With HSE06, we obtain for RbKMgH$_4$ (space group I4mm, no. 107) a computed smallest direct gap of 4.717 eV.
Calculations on wurtzite BAs (at 12 GPa) with WC yield a computed smallest direct gap of 2.542 eV. Experimentally, BAs (zinc blende, F-43m) at ambient pressure has a smallest direct gap of 4.12 eV (300 K, spectroscopic ellipsometry).
With DSH, we obtain for Al4As3Sb (space group Pmm2) a computed smallest direct gap of 1.574 eV.
With HSE06, we obtain for tetragonal WO$_3$ (space group P4/ncc, no. 130) (+1.5% uniaxial strain along [110]) a computed smallest direct gap of 1.747 eV, an energy relative to the unstrained cell of 2.568 meV/atom and a uniaxial stress, positive in tension of 5.140 GPa. Experimentally, unstrained WO3 (P21/c) has a smallest direct gap of 3.5 eV (direct optical gap, photoelectrochemical).
Calculations on ScNbO4 (space group C2/c) with LDA yield a computed smallest direct gap of 3.357 eV. Measurements on ScNbO4 (P2/c) find an optical gap of 4.8 eV (from a fit with excitons, not a Tauc plot, at room temperature, by diffuse reflectance, on a powder).
With DD-RSH-CAM, we obtain for ordered Ga$_{0.5}$Al$_{0.5}$N (space group P4/nmm, no. 129) (at 2 GPa) a computed smallest direct gap of 4.263 eV.
Calculations on palmierite-type Ba$_3$V$_2$O$_8$ with DD-r2SCANH yield a computed smallest direct gap of 6.835 eV. Experiment gives Ba3V2O8 (R-3m) a band gap of 3.8 eV (powder, diffuse reflectance).
With HSE06, we obtain for K$_2$CdSiTe$_4$ (space group I$\bar{4}$2m, no. 121) a computed smallest direct gap of 1.870 eV.
With HSE06, we obtain for ordered In$_{0.6}$Al$_{0.4}$P$_{0.8}$Sb$_{0.2}$ (space group Imm2, no. 44) (+1.6% uniaxial strain along [100], other dimensions held) a computed smallest direct gap of 1.346 eV, an energy relative to the unstrained cell of 2.522 meV/atom and a uniaxial stress, positive in tension of 1.987 GPa.
With RS-DDH, we obtain for Mg2TiO4 (space group P-3m1) (+4.5% shear strain between [1-100] and [0001]) a computed smallest direct gap of 7.248 eV.
Calculations on MgTiRhIn (space group F$\bar{4}$3m, no. 216) with TPSSh yield a computed smallest direct gap of 1.594 eV.
With SOGGA11, we obtain for PbHg$_3$ZnTe$_5$ (space group R3m, no. 160) a computed smallest direct gap of 0.712 eV.